{"formula": "Tl3CeRh2S6", "sg": "C2/m", "xc": "r²SCAN", "volume [Å³ per atom]": 22}
{"formula": "orthorhombic Ta-Ru-Rh compound Ta5Ru6Rh", "sg": "Immm", "xc": "r²SCAN", "volume [Å³ per atom]": 15}
{"formula": "Sr3GeAs4", "sg": "Pnma", "xc": "r2SCAN+rVV10", "volume [Å³ per atom]": 27}
{"formula": "orthorhombic Sr-Ag-In compound Sr6Ag2In", "sg": "Immm", "xc": "r²SCAN", "volume [Å³ per atom]": 38}
{"formula": "La2Au4ZnBi", "sg": "P-3m1", "xc": "r²SCAN", "volume [Å³ per atom]": 24}
{"formula": "V12CrGa3", "sg": "Pmmm", "xc": "r²SCAN", "volume [Å³ per atom]": 13}
{"formula": "monoclinic gold tin arsenide AuSn3As", "sg": "C2/m", "xc": "r2SCAN+rVV10", "volume [Å³ per atom]": 28}
{"formula": "orthorhombic La-Y compound La3Y", "sg": "Cmmm", "xc": "r²SCAN", "volume [Å³ per atom]": 36}
{"formula": "monoclinic C26H39Cl2N2O4Sc", "sg": "C2", "xc": "r2SCAN+rVV10", "volume [Å³ per atom]": 9}
{"formula": "CuC10N2H8I2Cl2", "sg": "P-1", "xc": "r2SCAN+rVV10", "volume [Å³ per atom]": 13, "experiment": "volume 13.66 Å³/atom (120 K, diffraction)"}
{"formula": "triclinic Pd-Pt-Au compound Pd5Pt2Au2", "sg": "P-1", "xc": "r²SCAN", "volume [Å³ per atom]": 16}
{"formula": "monoclinic bismuth iron titanium oxide Bi2FeTiO6", "sg": "C2/c", "xc": "r2SCAN+U", "volume [Å³ per atom]": 13}